DFT-r2SCAN gives LaYMo$_{2}$N$_{6}$ (Pc) a volume of 13 Å^3/atom.

In the lab, KF (Fm-3m) shows a volume of 19.11 Å³/atom (diffraction). r2SCAN0 gives carobbiite (KF) a volume of 19 Å^3/atom.

DFT-r2SCAN gives Nb3N (P21/m) a volume of 15 Å^3/atom.

DFT-r2SCAN gives ZrMoN (P4/mmm) a volume of 13 Å^3/atom.

DFT-r2SCAN predicts that Ba$_{2}$TaMoO$_{6}$ (Fm$\bar{3}$m) has a volume of 14 Å^3/atom.

DFT-r2SCAN predicts that Zn3O2 (P3m1) has a volume of 13 Å^3/atom.

Experimentally, Nb3Sn (Pm-3n) has a volume of 18.33 Å³/atom (diffraction). DFT-r2SCAN gives cubic Nb$_{3}$Sn a volume of 19 Å^3/atom.

DFT-r2SCAN gives Zn$_{2}$Au$_{2}$O$_{3}$ (C2/m) a volume of 13 Å^3/atom.

DFT-r2SCAN predicts that MgFeC (P4/nmm) (no spin) has a volume of 10 Å^3/atom.

r2SCAN+rVV10 gives InNbF$_{8}$ (I4/m) a volume of 22 Å^3/atom.

DFT-r2SCAN predicts that Sr2InAlO5 (P21/c) has a volume of 14 Å^3/atom.

DFT-r2SCAN predicts that CuW$_{2}$O$_{6}$ (Amm2) has a volume of 14 Å^3/atom.

DFT-r2SCAN predicts that MgRu (P21) has a volume of 16 Å^3/atom.

DFT-r2SCAN gives TaMn$_{2}$B$_{4}$ (Immm) a volume of 9 Å^3/atom.

DFT-r2SCAN gives ZnMoN$_{2}$ (P6$_{3}$/mmc) a volume of 10 Å^3/atom.

r2SCANh predicts that AuRhO$_{2}$ (R$\bar{3}$m) has a volume of 13 Å^3/atom.

DFT-r2SCAN gives SrGaO (P4/nmm) a volume of 18 Å^3/atom.

DFT-r2SCAN gives TiMnSi$_{2}$ (Pbam) a volume of 13 Å^3/atom.

r2SCAN+rVV10 gives GeSbSe$_{4}$ (C2/c) a volume of 29 Å^3/atom.

DFT-r2SCAN predicts that YPt$_{4}$In (F$\bar{4}$3m) has a volume of 18 Å^3/atom.

DFT-r2SCAN predicts that Mg$_{3}$MnScN$_{4}$ (P2$_{1}$/c) has a volume of 12 Å^3/atom.

DFT-r2SCAN predicts that La$_{3}$Nb$_{2}$Ge$_{2}$ (Cmmm) has a volume of 26 Å^3/atom.

DFT-r2SCAN gives VMnB (Cmcm) a volume of 11 Å^3/atom.

DFT-r2SCAN predicts that W$_{7}$Ge$_{3}$ (P$\bar{3}$m1) has a volume of 19 Å^3/atom.